First-principles data

In11Sn (space group P6/mmm); the RPA on the volume (on r2SCAN's orbitals); volume in the random-phase approximation: 26.16 Å3/atom
Mg3Co2H12 (space group P-4m2); the RPA on the volume (on r2SCAN's orbitals); volume in the random-phase approximation: 7.32 Å3/atom
fcc PdH; the RPA on the volume (on r2SCAN's orbitals); volume in the random-phase approximation: 8.55 Å3/atom [observed: volume = 8.12 Å³/atom (diffraction)]
tetragonal lanthanum thorium nitride LaTh4N5 (space group I4/m); the RPA on the volume (on r2SCAN's orbitals); volume in the random-phase approximation: 17.35 Å3/atom
orthorhombic LiAlSiO4·H2O (space group Pna2_1); the RPA on the volume (on r2SCAN's orbitals); volume in the random-phase approximation: 10.62 Å3/atom [observed: volume = 10.55 Å³/atom (diffraction)]
orthorhombic titanium vanadium nitride Ti3VN4 (space group Cmmm); the RPA on the volume (on r2SCAN's orbitals); volume in the random-phase approximation: 9.38 Å3/atom
rock-salt LiCl (space group Fm-3m); the RPA on the volume (on r2SCAN's orbitals); volume in the random-phase approximation: 16.24 Å3/atom [observed: volume = 17.00 Å³/atom (diffraction)]
monoclinic Li2MgCdHfO5 (space group C2); the RPA on the volume (on r2SCAN's orbitals); volume in the random-phase approximation: 10.55 Å3/atom
SrB2O3(OH)2 (space group P21/c); the RPA on the volume (on r2SCAN's orbitals); volume in the random-phase approximation: 8.78 Å3/atom
orthorhombic cesium silver iodide CsAgI2 (space group Cmc2_1); the RPA on the volume (on r2SCAN's orbitals); volume in the random-phase approximation: 40.13 Å3/atom
ZnSb2O6 (space group P42/mnm); the RPA on the volume (on r2SCAN's orbitals); volume in the random-phase approximation: 11.29 Å3/atom [observed: volume = 11.19 Å³/atom (diffraction)]
delta-AlO(OH) (space group Pmn2_1); the RPA on the volume (on r2SCAN's orbitals); volume in the random-phase approximation: 7.20 Å3/atom [observed: volume = 7.05 Å³/atom (diffraction)]
tetragonal lanthanum actinium aluminum oxide La3AcAl4O12 (space group I4/mmm); the RPA on the volume (on r2SCAN's orbitals); volume in the random-phase approximation: 11.03 Å3/atom
orthorhombic MgCN2 (space group Pnnm); the RPA on the volume (on r2SCAN's orbitals); volume in the random-phase approximation: 10.43 Å3/atom
Cu2MgSiTe3S (space group Cm); the RPA on the volume (on r2SCAN's orbitals); volume in the random-phase approximation: 25.16 Å3/atom
triclinic Mn4O5(OH)3 (space group P1); the RPA on the volume (on r2SCAN's orbitals); volume in the random-phase approximation: 8.56 Å3/atom
Th6Ir2O8H9 (space group P4/m); the RPA on the volume (on r2SCAN's orbitals); volume in the random-phase approximation: 11.62 Å3/atom
triclinic ZnCO3·5H2O (space group P-1); the RPA on the volume (on r2SCAN's orbitals); volume in the random-phase approximation: 7.91 Å3/atom
CaMoN3 (space group C2/m); the RPA on the volume (on r2SCAN's orbitals); volume in the random-phase approximation: 13.91 Å3/atom
tetragonal silver aluminum iodide AgAlI4 (space group I-4); the RPA on the volume (on r2SCAN's orbitals); volume in the random-phase approximation: 38.48 Å3/atom
tetragonal AgBBr4 (space group I-4); the RPA on the volume (on r2SCAN's orbitals); volume in the random-phase approximation: 28.10 Å3/atom
monoclinic Na5LiB6O12 (space group C2); the RPA on the volume (on PBEsol's orbitals); volume in the random-phase approximation: 10.59 Å3/atom
Sc3Ge (space group Cmcm); the RPA on the volume (on r2SCAN's orbitals); volume in the random-phase approximation: 21.85 Å3/atom
HfZr3Re6Zn2 (space group P3m1); the RPA on the volume (on r2SCAN's orbitals); volume in the random-phase approximation: 16.80 Å3/atom
tetragonal NaBO2 (space group I-42d); the RPA on the volume (on PBEsol's orbitals); volume in the random-phase approximation: 8.44 Å3/atom [observed: NaBO2 (R-3c): volume = 11.08 Å³/atom (diffraction)]
PuCmFe4 (space group P-3m1); the RPA on the volume (on r2SCAN's orbitals); volume in the random-phase approximation: 16.20 Å3/atom
beta-FeB (space group Pnma); the RPA on the volume (on r2SCAN's orbitals); volume in the random-phase approximation: 8.28 Å3/atom [observed: volume = 8.23 Å³/atom (300 K, diffraction)]
orthorhombic lanthanum magnesium silicide LaMgSi2 (space group Cmmm); the RPA on the volume (on r2SCAN's orbitals); volume in the random-phase approximation: 21.30 Å3/atom
orthorhombic francium bismuth hydride Fr5BiH2 (space group Cmmm); the RPA on the volume (on r2SCAN's orbitals); volume in the random-phase approximation: 43.48 Å3/atom
fcc Fe (space group Fm-3m); the RPA on the volume (on r2SCAN's orbitals); volume in the random-phase approximation: 12.56 Å3/atom [observed: volume = 11.58 Å³/atom (diffraction)]
orthorhombic NaOH (space group Pbcm); the RPA on the volume (on PBEsol's orbitals); volume in the random-phase approximation: 9.66 Å3/atom [observed: NaOH (P21/m): volume = 10.98 Å³/atom (diffraction)]
tetragonal Fr2SrCdAt6 (space group I4/m); the RPA on the volume (on r2SCAN's orbitals); volume in the random-phase approximation: 48.11 Å3/atom